Q: What does PET-MAD-S 1.6 (machine-learned potential) give for hexagonal Zr₆Si₂P [P6̄2m, no. 189]?
A: The lowest zone-center optical phonon frequency (negative if imaginary) is 92.63 cm-1.

Q: What does PBEsol give for monoclinic V₂MgO₆ [C2/m, no. 12] (-1.2% uniaxial strain parallel to [100]) (remark: doubtful: a label or description may not fit the structure that was computed)?
A: The lattice constant a is 9.774 Å, the unit-cell edge length b is 3.476 Å, the unit cell dimension c is 6.989 Å, the theoretical density is 3.147 g/cm^3, the average distance from each atom to its closest neighbor is 1.734 Å and the shortest Mg–neighbor distance in the first coordination shell is 2.023 Å.
In the lab, V2MgO6 (monoclinic brannerite-type, C2/m) shows a = 9.296, b = 3.5, c = 6.741 Å (powder XRD, on the paper's own axes).

Q: What does HSE06+BSE give for monoclinic BClBrI [P2₁/m, no. 11] (1 GPa)?
A: The binding energy E_bind of the lowest momentum-direct exciton is 2.027 eV and the E_opt (first bright exciton) is 3.425 eV.

Q: What does vdW-DF3-opt1 give for tetragonal HgNaKTe₂ [I4̄m2, no. 119]?
A: The modulus of rigidity (Hill average) is 6.59 GPa, the aggregate Young's modulus Y (VRH) is 17.93 GPa, the elastic stiffness c11 is 40.22 GPa, the elastic stiffness c12 is 11.40 GPa, the elastic stiffness c13 is 13.14 GPa and the elastic stiffness c33 is 37.63 GPa.

Q: What does PBEsol+D3(BJ) give for orthorhombic AgNa₂Cl₃ [Immm, no. 71]?
A: The formation energy from the elements is -1.44 eV/atom.

Q: What does PBEsol give for rhombohedral LaCsTe₂ [R3̄m, no. 166] (remark: without LO-TO splitting)?
A: The highest optical phonon frequency at Γ is 140 cm-1.

Q: What does PET-OMat-S (machine-learned potential) give for hexagonal AlCuCa [P6̄m2, no. 187] (remark: doubtful: it relaxed to a cell whose proportions differ from the given one's by over 8%; without LO-TO splitting)?
A: The highest optical phonon frequency at Γ is 257 cm-1.

Q: What does r2SCAN give for trigonal Cu₂Rh [P3̄m1, no. 164]?
A: The intrinsic resistivity at 300 K is 9.8 μΩ cm.

Task: estimate the r²SCAN+D3(BJ) result for trigonal ordered Zr₀.₅Ti₀.₅SeTe [P3m1, no. 156] (-0.5% uniaxial strain parallel to [112̄0]) (remark: without LO-TO splitting).
Answer: highest optical phonon frequency at Γ 284 cm-1

Q: What does r2SCAN give for tetragonal RuBaAs [P4/nmm, no. 129] (in the BaRuP lattice)?
A: The lowest zone-center optical phonon frequency (negative if imaginary) is 62.53 cm-1.

Task: estimate the optB88-vdW result for tetragonal Mo₇Ta [I4/mmm, no. 139].
Answer: atomic volume 16.1 Å³ per atom

Task: estimate the PET-OMat-S (machine-learned potential) result for cubic SnCdNaK [F4̄3m, no. 216].
Answer: B_0 20 GPa

Task: estimate the HSE06 result for Sr2Mn3As2O2 [I-4m2].
Answer: atomic volume 18.4 Å³ per atom

Q: What does BEEF-vdW give for orthorhombic AuPt₂Y₂ [Immm, no. 71] (remark: doubtful: the average over energy may be far from the value at the Fermi level itself, and can even change the other way)?
A: The DOS within ~0.2 eV of E_F is 0.453 states/eV per atom.

Q: What does PET-OMAD-S (machine-learned potential) give for orthorhombic Al₃NP₂ [Imm2, no. 44]?
A: The elastic Debye temperature θ_D is 585.4 K.

Q: What does r²SCAN+D4 give for stibnite Sb₂S₃ [Pnma, no. 62]?
A: The atomic volume is 24.9 Å³ per atom.
In the lab, it shows a volume of 24.36 Å³/atom (diffraction).

Q: What does HSE06 give for trigonal ordered Ge₀.₁₂₅Si₀.₈₇₅ [P3m1, no. 156] ((101̄0) in-plane biaxial strain of -0.5%)?
A: The theoretical direct band gap is 1.530 eV.

Q: What does r2SCAN give for CdCuAg4 [C2/m]?
A: The lowest zone-center optical phonon frequency (negative if imaginary) is 60.56 cm-1.

Task: estimate the r2SCAN result for orthorhombic ordered Hf₀.₅Ti₀.₅Ge₂ [Amm2, no. 38] ((001) in-plane biaxial strain of +2.4%) (remark: without LO-TO splitting).
Answer: highest optical phonon frequency at Γ 234 cm-1

Task: estimate the PBEsol result for AgCuCdSiSe4 [I-4] (+1.2% uniaxial strain along [110]).
Answer: theoretical bandgap 0.20 eV

Q: What does PBEsol give for tetragonal ordered Li₀.₅Na₀.₅Al₀.₅Ga₀.₅S₂ [I4̄, no. 82]?
A: The elastic stiffness c33 is 39.82 GPa, the elastic stiffness c44 is 25.85 GPa, the highest phonon frequency at q = 0 for the cell used in the calculation is 442.3 cm-1, the ΔH_mix relative to LiNaAl₂S₄ (I4̄) and LiNaGa₂S₄ (I4̄) is 2.592 meV per atom, the Poisson's ratio (Hill) is 0.338 and the polycrystalline longitudinal sound velocity is 4.972 km/s.

Q: What does vdW-DF2 give for tetragonal Fe₂LiSiP [I4mm, no. 107]?
A: The DOS within ~0.2 eV of E_F is 0.556 states/eV per atom.

Q: What does PBEsol give for Cs2AuAs [Cmcm] (+0.75% biaxial strain in the (001) plane) (remark: doubtful)?
A: The static relative permittivity is 14.1.

Q: What does HSE06 give for RbLi2Sb [Fm-3m]?
A: The electron effective mass m* is 0.41 mₑ.